Calculated properties

formula  space group  case  observed  theory  remark  result
Li<sub>2</sub>RbCs<sub>3</sub>P<sub>2</sub>  #6  under uniaxial strain of -3% in the [100] direction  -  TASK  -  calculated band gap 2.56 eV
Mg<sub>3</sub>CdSeTe<sub>3</sub>  #156  -  -  r2SCAN meta-GGA  -  formation energy -1.02 eV/atom
CdLiNaO<sub>2</sub>  #12  -  -  r2SCAN meta-GGA  -  electron effective mass 0.36 m_e
HfV4W  F-43m  -  -  DFT (PBEsol)  -  bulk modulus 203 GPa
Heusler SnCo<sub>2</sub>Sc  -  under 20 GPa  SnCo2Sc (Fm-3m) at ambient pressure: volume 14.81 Å³/atom (diffraction)  DFT (PBEsol)  -  volume 12.9 Å³/atom
PdIrSi  #216  -  -  SCAN  -  density of states within about 0.2 eV of the Fermi level 0.316 states/eV per atom; mean Fermi velocity 9.582 10⁵ m/s
CsMg2Cd2P3  P4mm  -  -  DFT (PBEsol)  doubtful  mean electronic relative permittivity 8.554; mean lattice thermal conductivity at 300 K 1.449 W/(m K); lattice thermal conductivity across the c axis at 300 K 1.912 W/(m K); lattice thermal conductivity along the c axis at 300 K 0.521 W/(m K); mean lattice thermal conductivity at 300 K with a single isotope of each element 1.468 W/(m K); long-wavelength refractive index (mean over directions) 2.925
HgZnS2  Pmn21  -  -  Stillinger-Weber (force field)  -  bulk modulus 74 GPa
MnCrB2  Amm2  -  -  AM05  doubtful: it includes the strain energy of another functional's geometry  formation energy -0.54 eV/atom
Ti<sub>3</sub>S<sub>2</sub>Se<sub>4</sub>  #164  -  -  rev-vdW-DF2  -  volume 20.7 Å³/atom
zinc-blende SnGe  -  under biaxial strain of -1.5% in the (110) plane  -  r2SCAN meta-GGA  -  volume 28.1 Å³/atom
Mg2Hg2STe3  Pmm2  -  -  DFT (PBEsol)  -  hole mass (harmonic mean over directions) 0.150 m_e; shear modulus (Hill average) 13.24 GPa; Young's modulus (Hill average) 35.89 GPa; Poisson's ratio (Hill average) 0.355; longitudinal speed of sound in a polycrystal 3.203 km/s
Cs<sub>3</sub>SO<sub>4</sub>Cl  #215  -  -  MS2  -  formation energy -1.89 eV/atom
MgCd3STe3  P3m1  -  -  r2SCAN meta-GGA  -  hole mass (harmonic mean over directions) 0.311 m_e
ScCaSe<sub>2</sub>  #123  -  -  r2SCAN meta-GGA  -  density of states within about 0.2 eV of the Fermi level 0.419 states/eV per atom; mean Fermi velocity 5.544 10⁵ m/s; shear modulus (Hill average) 45.11 GPa; Young's modulus (Hill average) 110.5 GPa; elastic constant C11 121.8 GPa; elastic constant C12 61.07 GPa
WGaCN  #156  -  -  OFR2  -  volume 12.2 Å³/atom
AuKSe  #63  -  -  DFT (PBEsol)  -  elastic Debye temperature 119.0 K
ZrTl<sub>2</sub>F<sub>6</sub>  #164  under 5 GPa  -  DFT (PBEsol)  -  lowest optical phonon at the zone centre (negative if imaginary) 52.12 cm⁻¹; mean electronic relative permittivity 3.358; long-wavelength refractive index (mean over directions) 1.833; birefringence (extraordinary less ordinary index) -0.049
AgKRbSb  #40  -  -  DFT (PBEsol)  -  electron effective mass 0.40 m_e
In<sub>2</sub>GeO  #166  -  -  MACE-MPA-0 (machine-learned potential)  -  volume 20.1 Å³/atom
Mg<sub>2</sub>SeTe  #156  under biaxial strain of -0.5% in the (0001) plane  -  r2SCAN meta-GGA  -  energy relative to the unstrained cell 0.355 meV/atom; mean in-plane stress, positive in tension -0.378 GPa
wurtzite GaAs  -  +3% biaxial (11-20) strain at constant perpendicular cell length  -  DFT (PBEsol)  -  energy relative to the unstrained cell 20.35 meV/atom; mean in-plane stress, positive in tension 4.406 GPa
InHg<sub>2</sub>AgTe<sub>2</sub>Se<sub>2</sub>  #42  -  -  r2SCAN meta-GGA  -  volume 31.7 Å³/atom
ZrTiAu  I4mm  -  -  EAM (force field)  doubtful: it relaxed to a cell whose proportions differ from the given one's by over 8%  elastic constant C44 43.83 GPa; Poisson's ratio (Hill average) 0.397; longitudinal speed of sound in a polycrystal 4.004 km/s; transverse speed of sound in a polycrystal 1.653 km/s; elastic Debye temperature 204.9 K